Calculated properties

r2SCAN+rVV10 run on LiCuO (P42/ncm) finished: ΔE_f = -1.26 eV per atom; vs experimental value: LiCuO (I4/mmm): formation enthalpy -391.9 kJ/mol (powder, 298 K, oxide melt drop solution calorimetry)
r2SCANh run on cubic SrTiO3 (Pm-3m) finished: ΔE_f = -3.48 eV per atom; vs experimental value: formation enthalpy -1670.7 kJ/mol (cubic, 298 K)
vdW-DF-cx run on Mg3O(OH)4 (No. 164) finished: ΔE_f = -1.94 eV per atom
r2SCAN+rVV10 run on Na2AgTaS4 (No. 82) finished: ΔE_f = -1.01 eV per atom
r2SCAN run on BaThV2O8 (No. 119) finished: ΔE_f = -3.17 eV per atom
r2SCAN+U run on CrVO3(OH) (No. 6) finished: ΔE_f = -2.13 eV per atom
r2SCAN+U run on Ni7O8 (No. 123) finished: ΔE_f = -1.11 eV per atom
r2SCAN run on ZnGaAl6 (Fm-3m) finished: ΔE_f = 0.05 eV per atom
r2SCAN+U run on Ni2O3 (Cc) finished: ΔE_f = -0.88 eV per atom; vs experimental value: Ni2O3 (phase not stated): formation enthalpy -489.5 kJ/mol
HSEsol run on LiBaSb (No. 187) finished: ΔE_f = -1.10 eV per atom
r2SCAN run on L11 NiCu finished: ΔE_f = 0.04 eV per atom
PBE0 run on KHCO3 (No. 14) finished: ΔE_f = -1.59 eV per atom; vs experimental value: formation enthalpy -963.2 kJ/mol (298 K)
r2SCAN+rVV10 run on Gd3SiSe2 (No. 71) finished: ΔE_f = -1.73 eV per atom
r2SCAN+rVV10 run on ZrBr (No. 166) finished: ΔE_f = -1.18 eV per atom
PBE run on Ba2NCl (R-3m) finished: ΔE_f = -1.35 eV per atom
r2SCAN+U run on FeSbO4 (No. 65) finished: ΔE_f = -1.69 eV per atom